DFT results

PBE gives a (111) slab of diamond-cubic Ge [Fd-3m] (H-capped slab of thickness 6.7 Å) a surface formation energy with respect to the bulk and H2 molecules of 0.266 J/m².
PBEsol predicts that a Pt atom occupying a Ni lattice site (Pt(Ni)) (site 2 of 4) in tetragonal ZnNi3Fe2 [P4/mmm] (Pt doping level: 8.33%) has a cell parameter a of 2.536 Å, a c-axis length of 20.99 Å, a doped-site bond distance d_avg, averaged over the 12 nearest neighbours of 2.577 Å and a volume change per atom of 2.234 %.
PBEsol gives rhombohedral AlLaH6 [R-3m] a cell parameter a of 6.435 Å, a c-axis length of 6.248 Å, a ρ of 3.823 g/cm³, a mean nearest-neighbor separation of 1.817 Å and a min. internuclear distance of 1.735 Å. In experiments on AlLaH6 (R-3m), a = 6.527, c = 6.321 Å (powder, diffraction refinement).
PBE0@PBE predicts that a 2D sheet of monoclinic HfS3 [P2_1/m] (3-layer stack) has an E_vac − E_VBM of 6.82 eV.